DFT results

According to r²SCAN+rVV10, K2NaAlAs2 (Ibam) (at 300 K) has a frequency below which phonons contribute 50% of κL of 50 cm^-1 and a frequency below which phonons contribute 90% of κL of 150 cm^-1.
At the r²SCAN+SOC level, n-type conduction in LaInTe₂ (Amm2) (remark: The undoped crystal's own electrons and holes change the coefficient by 10 μV/K or more up to 10¹⁹ per cm³ at 600 K and up to 10¹⁹ at 900 K, and the second set's often at heavier doping and lower temperature too. Those values hang on the gap, and on giving electrons and holes the same relaxation time. r2SCAN usually makes a gap too narrow. HSE06 gives these bands a gap of 0.41 eV) shows a Seebeck coefficient S at T = 900 K and doping concentration 1e+18 cm⁻³ of -59 μV/K, a Seebeck coefficient S at T = 900 K and doping concentration 1e+19 cm⁻³ of -144 μV/K, a Seebeck coefficient S at T = 900 K and doping concentration 1e+20 cm⁻³ of -204 μV/K and a Seebeck coefficient S at T = 900 K and doping concentration 1e+21 cm⁻³ of -96 μV/K.
At the r²SCAN+rVV10 level, ordered Mg₀.₇₅Zn₀.₂₅Te (P4̄3m) (remark: without LO-TO splitting) shows an ω_max(Γ) of 279 cm^-1.
At the DFT-r2SCAN level, Cr4SnSe8 (R-3m) shows a √⟨u²⟩ per Cartesian component for Cr at 0 K of 0.047 angstrom, a √⟨u²⟩ per Cartesian component for Sn at 0 K of 0.044 angstrom and a √⟨u²⟩ per Cartesian component for Se at 0 K of 0.044 angstrom.
According to HSE06+SOC, AgCu3In4Te8 (P1) has an intrinsic σ/τ along the most conductive axis at 600 K of 0.0020 ×10¹⁸ per Ω m s, an intrinsic σ/τ along the most conductive axis at 900 K of 0.040 ×10¹⁸ per Ω m s, a second-largest principal value of intrinsic σ/τ at 600 K of 0.0019 ×10¹⁸ per Ω m s, a second-largest principal value of intrinsic σ/τ at 900 K of 0.039 ×10¹⁸ per Ω m s, an undoped σ/τ along the least conducting axis at 600 K of 0.0017 ×10¹⁸ per Ω m s and an undoped σ/τ along the least conducting axis at 900 K of 0.035 ×10¹⁸ per Ω m s.
At the HSE06+SOC level, free holes in ZrCuSiAs (P4/nmm) shows a Seebeck coefficient S at T = 900 K and doping concentration 1e+18 cm⁻³ of -17 μV/K, a Seebeck coefficient S at T = 900 K and doping concentration 1e+19 cm⁻³ of -17 μV/K, a Seebeck coefficient S at T = 900 K and doping concentration 1e+20 cm⁻³ of -17 μV/K and a Seebeck coefficient S at T = 900 K and doping concentration 1e+21 cm⁻³ of -13 μV/K.
At the r²SCAN+SOC level, Ag₃Sn₂Ge₃P₆ (I4̄3m) (remark: The undoped crystal's own electrons and holes change the coefficient by 10 μV/K or more up to 10¹⁸ per cm³ at 300 K, up to 10²⁰ at 600 K and up to 10²⁰ at 900 K, and the second set's often at heavier doping and lower temperature too. Those values, of which some even have their sign reversed, hang on the gap, and on giving electrons and holes the same relaxation time. r2SCAN usually makes a gap too narrow. HSE06 gives these bands a gap of 0.49 eV) shows an intrinsic carrier concentration at 300 K of 1.3e+17 cm⁻³, an intrinsic carrier concentration at 600 K of 7.4e+18 cm⁻³ and an intrinsic carrier concentration at 900 K of 3.6e+19 cm⁻³.
At the DFT-r2SCAN level, ordered CdGeAs₀.₅P₁.₅ (C2) shows a 11 component of the elastic stiffness tensor in Voigt notation of 117 GPa, a 12 component of the elastic stiffness tensor in Voigt notation of 54.7 GPa, a 13 component of the elastic stiffness tensor in Voigt notation of 37.3 GPa, a 22 component of the elastic stiffness tensor in Voigt notation of 106 GPa, a 23 component of the elastic stiffness tensor in Voigt notation of 52.9 GPa and a 33 component of the elastic stiffness tensor in Voigt notation of 123 GPa.
At the DFT-r2SCAN level, SbO(AsO4) (P212121) shows a peak center of the strongest Raman line of 499 cm^-1, an integrated intensity of the strongest Raman line as a percentage of the total of 28, a Raman efficiency of the strongest peak of 150 ×10⁻⁹ per cm per sr, a differential Raman cross section per unit volume summed over all lines of 540 ×10⁻⁹ per cm per sr and a Tr(ε∞)/3 of 3.13.
At the r²SCAN+U level, nickel arsenate (P1̄) shows a phonon cut-off frequency ν_max of 887 cm^-1, a highest Γ-point LO phonon wavenumber of 881 cm^-1, a first moment of the normalized phonon density of states of 394 cm^-1, a Debye temperature ΘD based on the mean phonon frequency ⟨ω⟩ of 756 K, a largest phonon band gap of 53 cm^-1 and a ZPE of 73.3 meV atom⁻¹.
According to r²SCAN+SOC, n-type conduction in AgPt₂S₄ (P2/m) (remark: The undoped crystal's own electrons and holes change the coefficient by 10 μV/K or more up to 10¹⁸ per cm³ at 600 K and up to 10¹⁹ at 900 K, and the second set's often at heavier doping and lower temperature too. Those values hang on the gap, and on giving electrons and holes the same relaxation time. r2SCAN usually makes a gap too narrow. HSE06 gives these bands a gap of 1.12 eV) has a Seebeck coefficient S at T = 600 K and doping concentration 1e+18 cm⁻³ of -435 μV/K, a Seebeck coefficient S at T = 600 K and doping concentration 1e+19 cm⁻³ of -355 μV/K, a Seebeck coefficient S at T = 600 K and doping concentration 1e+20 cm⁻³ of -183 μV/K and a Seebeck coefficient S at T = 600 K and doping concentration 1e+21 cm⁻³ of -72 μV/K.
According to DFT-r2SCAN, orthorhombic distrontium silicide (Pnma) has a √⟨u²⟩ per Cartesian component for Sr at 298 K of 0.126 angstrom and a √⟨u²⟩ per Cartesian component for Si at 298 K of 0.117 angstrom.
According to DFT-r2SCAN, Cu₆GeWS₈ (P6₃mc) has an E_hull of 0.0 meV atom⁻¹, an E_coh per atom of 4.16 eV atom⁻¹, a ρ_calc of 4.91 g/cm3 and a SOC-corrected formation energy of -0.481 eV atom⁻¹. Experimentally, it has a density of 4.892 g/cm³ (catamarcaite, hexagonal, calculated from X-ray cell).
At the DFT-r2SCAN level, molybdenum trioxide (R3c) shows an atomic volume of 13.5 Å^3/atom. When MoO3 (Pnma) is measured, the volume is 12.69 Å³/atom (diffraction).
At the r²SCAN+rVV10 level, Gd₂NBr₃ (P1̄) (for T = 300 K) shows a median velocity of phonons carrying heat along the worst-conducting direction of 1.2 km/s and a median lifetime of heat-carrying phonons along the direction of lowest thermal conductivity of 7.2 ps.
At the HSE06+SOC level, free holes in Ba₃Hf₂O₇ (I4/mmm) shows a Seebeck coefficient S at T = 600 K and doping concentration 1e+18 cm⁻³ of 824 μV/K, a Seebeck coefficient S at T = 600 K and doping concentration 1e+19 cm⁻³ of 625 μV/K, a Seebeck coefficient S at T = 600 K and doping concentration 1e+20 cm⁻³ of 427 μV/K and a Seebeck coefficient S at T = 600 K and doping concentration 1e+21 cm⁻³ of 231 μV/K.